Simulation summary

According to r²SCAN, double perovskite NbDySr2O6 (at 300 K) has a lattice thermal conductivity (kL) of 2.8 W m-1 K-1, a κL (isotopically pure) of 2.8 W m-1 K-1, a lattice thermal conductivity at a crystallite size of 100 nm of 2.2 W m-1 K-1, a phonon thermal diffusivity Dph of 1.1 mm²/s, a ρc_v of 2.42 MJ/(m³ K) and a heat-capacity-weighted anharmonic phonon linewidth as a percentage of frequency of 3.5.
When GeO2 (P42/mnm) is measured, the thermal conductivity is 52.9 W/(m K) (film, 1100 nm, along c, 300 K, time-domain thermoreflectance). According to r²SCAN, GeO2 [Pna21, No. 33] (at 300 K) has a κL along a of 5.9 W m-1 K-1, a lattice thermal conductivity κl in the b direction of 7.5 W m-1 K-1 and a κ_lat (c axis) of 7.3 W m-1 K-1.